Computed values

## orthorhombic B2FeNi (space group Pmn2_1)
LDA results
remark: doubtful
average DOS within approximately ±0.2 eV of the Fermi level: 0.294 states/eV per atom

## orthorhombic AgAlF5K (space group Pmmm)
PBEsol results
CBM effective mass: 0.64 m₀

## trigonal AlAsGaSb (space group P3m1), (11-20) slab, 4.2 Å slab
WC results
electron affinity (EA): 3.67 eV

## trigonal STeTi (space group P3m1), 2D slab, 1-layer
PBE+D3(BJ) results
remark: doubtful
work function φ: 5.11 eV

## MgGeAsP (space group I212121)
PBE+D3(BJ) results
harmonic mean of the directional hole effective masses: 0.199 m₀

## rhombohedral AlN2Nb (space group R-3m), (11-20) slab, 8.6 Å slab
MACE-MPA-0 (machine-learned potential) results
surface energy σ: 2.06 J/m²

## orthorhombic AlGa2N3 (space group Immm)
PBE0@PBE results
theoretical direct gap Eg,dir: 3.366 eV
measured: AlGa2N3 (alloy, P63mc): band gap 4.09 eV (film, photoluminescence peak)

## titanium diselenide, Hf-on-Ti substitution (HfTi) in a sheet, site fraction 1/12
PBE results
lattice constant a: 3.560 Å
vertical height h between the lowest and highest atoms: 3.157 Å
average distance from the impurity site to the 6 nearest atoms: 2.655 Å
per-atom area change ΔA/A0: 1.150 %

## tetragonal As4Ga3In (space group P-4m2)
LDA results
theoretical band gap Eg: 0.15 eV
measured: In0.25Ga0.75As (alloy, F-43m): band gap 1.18 eV (film, strained on GaAs, optical measurement)

## β-lithium aluminide
PBEsol results
average DOS within approximately ±0.2 eV of the Fermi level: 0.179 states/eV per atom
mean Fermi velocity ⟨vF⟩: 5.509 10⁵ m/s

## In3Al3P3Sb2As (space group P31m), (10-10) surface, 6.3 Å film
PBE results
surface energy σ: 0.38 J/m²

## rock-salt BaS (space group Fm-3m), (110) surface, 11.2 Å film
PBEsol results
electron affinity (EA): 2.17 eV
measured: BaS (cubic, Fm-3m): electron affinity 0.84 eV (800 K)

## rhombohedral CLi4SrTe (space group R3m), (11-20) slab, 6.4 Å slab
PBEsol results
remark: doubtful: the cells may differ in a second way, such as a distortion that only some of them made, so their differences needn't come from the stated change
electron affinity (EA): 2.81 eV

## hexagonal molybdenum mononitride (space group P6_3/mmc), O-on-N substitution (ON), doped with 25% oxygen
RPBE results
average DOS within approximately ±0.4 eV of the Fermi level: 0.591 states/eV per atom

## Co2Cu (space group I4/mmm)
PBE results
average DOS within approximately ±0.2 eV of the Fermi level: 0.943 states/eV per atom
mean Fermi velocity ⟨vF⟩: 3.423 10⁵ m/s
electron spin polarization in an energy window around EF: -67.36 %
largest local magnetic moment (spin contribution): 1.637 μ_B

## trigonal In2SeTe (space group P3m1), 2D slab, N = 2 layers
HSE06@PBE results
theoretical band gap Eg: 1.38 eV